Calculated properties

When In2AlSbAs2 [#119] (biaxially strained by -3% in the (001) plane, cell otherwise fixed) is calculated with GGA-PBE, the average nearest-neighbor distance ⟨dNN⟩ is 2.581 Å, the smallest first-neighbour distance of arsenic is 2.486 Å and the maximum first-shell As–neighbour separation r_max is 2.635 Å. We ran GGA-PBE on AlGaO3 [#155] (remark: doubtful: it includes the strain energy of another functional's geometry) and found that its ΔHf is -2.4 eV/atom. We ran GGA-PBE on Hf3NbO8 [#221] (remark: doubtful: the average over energy may be far from the value at the Fermi level itself, and can even change the other way) and found that its DOS near EF (about ±0.4 eV) is 0.328 states/eV per atom. When ScInAlN3 [#156] (P3m1-type order, 25% pairs of dissimilar atoms) is calculated with r2SCAN meta-GGA, the hole conductivity effective mass (directional harmonic mean) is 0.862 m0 and the configurational energy relative to the ordered P-3m1 structure containing 33% unlike pairs is -3.775 meV atom⁻¹. We ran DFT-LDA on WNbCo6 [P4/mmm] (+1.2% biaxial strain in the (001) plane) and found that its DOS near EF (about ±0.2 eV) is 1.014 states/eV per atom. We ran GGA-PBEsol on Rb6ClBr5 [#12] and found that its calculated bandgap is 4.1 eV. When a sheet of GeSnI4 (+1.5% biaxial strain in its plane) is calculated with r2SCAN meta-GGA, the ionization potential is 6.1 eV. We ran MACE-MPA-0 (machine-learned potential) on CuSnO2 [#107] and found that its bulk modulus K is 105 GPa. We ran GGA-PBE on a 2D sheet of NiBi2S2Te2 and found that its net magnetization is 0.3 μB/atom. We ran GGA-PBEsol on ordered Ge0.5Si0.5O2 [#150] (under 9 GPa) and found that its volume is 14 Å3/atom. We ran PET-OMat-S (machine-learned potential) on TaW2ReSe8 [Pmm2] (remark: doubtful: it includes the strain energy of another functional's geometry) and found that its ΔHf is -0.5 eV/atom. We ran DFT-LDA on InAl2N3 [Cmc21] and found that its calculated Eg (direct) is 2.340 eV. We ran GGA-PBE on NaCl-type ZrB [Fm-3m] (on the lattice of ZrC) and found that its elastic Debye temperature θD is 572.5 K. When Sn7Si5 [#156] (under biaxial strain of -2% in the (0001) plane) is calculated with revPBE, the DOS near EF (about ±0.4 eV) is 0.143 states/eV per atom. We ran PET-OMat-S (machine-learned potential) on ordered Ru2As0.5P0.5 [#99] and found that its C44 is 49.24 GPa, its νH is 0.343, its longitudinal sound velocity vl (polycrystalline) is 5.812 km/s, its transverse elastic wave velocity in the polycrystal is 2.843 km/s and its elastic Debye temperature θD is 391.3 K. We ran DFT-LDA on defect chalcopyrite HgAl2Te4 (under 1 GPa) and found that its volume is 30 Å3/atom. We ran MACE-MPA-0+D3(BJ) (machine-learned potential) on orthorhombic ZnSb [#61] (uniaxial strain ∥ [100]: -2%) and found that its volume is 24 Å3/atom. Experimentally, unstrained ZnSb (Pbca) has a volume of 24.41 Å³/atom (diffraction). We ran SevenNet-0 (machine-learned potential) on KAuH2O2 [#6] and found that its bulk modulus K is 31 GPa. We ran PET-OMAD-S+D3(BJ) (machine-learned potential) on cristobalite-like BAsO4 (remark: without LO-TO splitting) and found that its highest Γ-point phonon frequency is 921 cm-1. When ordered Sc0.75In0.25N [#12] (biaxially strained by +1.6% in the (100) plane, cell otherwise fixed) is calculated with SevenNet-l3i5+D3(BJ) (machine-learned potential), the energy relative to the unstrained structure is 8.580 meV atom⁻¹ and the average in-plane normal stress (+ tensile, − compressive) is 7.121 GPa. We ran GGA-PBE on antifluorite Mg2Sn [#225] (under 1 GPa) (remark: without LO-TO splitting) and found that its highest Γ-point phonon frequency is 215 cm-1. Measurements on Mg2Sn (antifluorite, Fm-3m) at ambient pressure find a highest zone-centre phonon of 221 cm⁻¹ (ceramic, 300 K, Raman spectroscopy). When GeBi4Te7 [#164] (under biaxial strain of +1% in the (0001) plane) is calculated with GFN1-xTB (tight binding), the volume is 29 Å3/atom. We ran WC on NbCo2 [#227] and found that its DOS near EF (about ±0.2 eV) is 1.548 states/eV per atom. When ZnTe [#216] (under biaxial strain of +1.6% in the (001) plane) is calculated with PET-OMat-S (machine-learned potential) (remark: without LO-TO splitting), the highest Γ-point phonon frequency is 161 cm-1. Experiment gives unstrained ZnTe (F-43m) a highest zone-centre phonon of 176.8 cm⁻¹ (inelastic neutron scattering at room temperature). We ran revPBE on LaCo2GeSi [#107] (remark: doubtful: it includes the strain energy of another functional's geometry) and found that its ΔHf is -0.6 eV/atom. When a 2D sheet of ReMoSe4 is calculated with GGA-PBEsol, the work function φ is 4.3 eV. When LiFeTiO4 [#5] is calculated with r2SCAN meta-GGA, the maximum local spin moment is 3.973 Bohr magnetons. When Ga3Al2As3Sb2 [#119] (uniaxial strain ∥ [110]: -0.75%) is calculated with GGA-PBE, the a is 4.193 Å, the lattice parameter c is 29.69 Å, the calculated density is 4.654 g/cc, the average nearest-neighbor distance ⟨dNN⟩ is 2.544 Å, the smallest first-neighbour distance of arsenic is 2.518 Å and the maximum first-shell As–neighbour separation r_max is 2.522 Å. When SrSnO3 [#74] is calculated with LAK, the conduction-band effective mass is 0.33 m0. When SrSc2HfO6 [R32] is calculated with r2SCAN meta-GGA, the volume is 13 Å3/atom. We ran GGA-PBE on SnGe2SiO8 [#35] (under biaxial strain of -1% in the (001) plane) and found that its a is 6.247 Å, its b-axis length is 6.370 Å, its lattice parameter c is 5.938 Å, its calculated density is 5.904 g/cc, its average nearest-neighbor distance ⟨dNN⟩ is 1.860 Å and its smallest first-neighbour distance of oxygen is 1.809 Å. We ran PET-OMAD-S (machine-learned potential) on Ti2CS [P63/mmc] (at 8 GPa) and found that its volume is 12 Å3/atom. Experiment gives Ti2CS (P63/mmc) at ambient pressure a volume of 12.49 Å³/atom (diffraction).